Calculated properties

When trigonal MgCdSnO3 (space group P3m1) is calculated with PW91 (remark: doubtful: it includes the strain energy of another functional's geometry), the ΔH_f is -1.5 eV per atom. We ran r2SCAN on rhombohedral Ba2LaSbO6 (space group R-3) ((0001) biaxial strain, ε = -2%) and found that its lowest zone-centre optic mode frequency (negative when imaginary) is -54.26 1/cm. When orthorhombic TiNb4VN6 (space group Pmm2) is calculated with r2SCAN, the electronic DOS in a window of about ±0.4 eV centered on the Fermi energy is 0.506 states/eV per atom. When tetragonal KAg2PS4 (space group I-42m) ((100) biaxial strain, ε = +2%) is calculated with B3LYP, the theoretical direct band gap is 3.265 eV. We ran GFN1-xTB (tight binding) on fluorite-type CoSi2 (space group Fm-3m) (+2% uniaxial strain along [111]) and found that its atomic volume is 14 Å3/atom. In experiments on unstrained CoSi2 (Fm-3m), the volume is 12.87 Å³/atom (diffraction). We ran PBE on an atomically thin sheet of NiTe and found that its work function φ is 4.5 eV. We ran r2SCAN on cubic LiBr (space group Fm-3m) (using the LiCl cell parameters) and found that its mean nearest-neighbour (NN) spacing is 2.546 Å and its mean Br-site bond distance (CN = 6) is 2.546 Å. We ran PBEsol on orthorhombic LuTaO4 (space group Pnc2) (using the ScTaO4 cell parameters) (remark: doubtful) and found that its theoretical direct band gap is 3.489 eV. We ran HSE06@PBE on an atomically thin sheet of ZnCl2 (-2% in-plane biaxial strain) and found that its valence band maximum below the vacuum level is 8.8 eV. We ran HSE06@PBE on monoclinic Cd2Sn3O8 (space group C2/m) and found that its theoretical band gap E_g is 2.7 eV. We ran PBE+U on Gd3AlS4Se2 (space group Cmc21) and found that its total magnetic moment per atom is 2.1 Bohr magnetons per atom. We ran LDA on theta-TaN (space group P-6m2) (pressure: 6 GPa) and found that its electronic DOS in a window of about ±0.2 eV centered on the Fermi energy is 0.037 states/eV per atom. We ran r2SCAN on orthorhombic ordered In0.6Al0.4P (space group Imm2) (remark: doubtful) and found that its average electron effective mass is 0.35 m₀. When rhombohedral BN is calculated with rev-vdW-DF2 (remark: without LO-TO splitting), the top zone-centre optical mode is 1344 1/cm. In experiments on it, the highest zone-centre phonon is 1366 cm⁻¹ (rhombohedral, ABC stacking, powder, Raman spectroscopy). When cubic CoTiF6 (space group Fm-3m) is calculated with HSE06 (remark: not the ground state), the max. atomic spin moment m_s is 2.792 Bohr magnetons. We ran rev-vdW-DF2 on trigonal TaMoS2Te2 (space group P3m1) and found that its atomic volume is 22 Å3/atom.